PBEsol gives tetragonal ordered In0.2Ga0.8Sb in No. 82 a second-order elastic constant C44 of 35.64 GPa, a ν_VRH of 0.260, a theoretical Vickers hardness (H_v, empirical model) of 4.241 GPa, a polycrystalline P-wave velocity of 3.934 km s⁻¹, a polycrystalline shear wave velocity of 2.239 km s⁻¹ and a θ_D from elastic constants of 239.2 K.

SevenNet-l3i5 (machine-learned potential) predicts that LiCd3 in Fm-3m (at 3 GPa) has a mean atomic volume of 19.3 Å3/atom.

GW (G0W0@PBE) predicts that WMoSe2Te2 in P-6m2 (+1.5% biaxial strain in the (0001) plane) (remark: doubtful: the step to a band edge, which was taken from another method's bands, may not hold here) has a theoretical E_gap of 0.70 eV.

HSE06@PBE predicts that MgZn3O4 in P3m1 (-3.6% biaxial strain in the (0001) plane, other dimensions held) has a theoretical minimum vertical band gap of 3.143 eV. Experiment gives MgZn3O4 (alloy, P63mc) a band gap of 3.83 eV (film, optical absorption).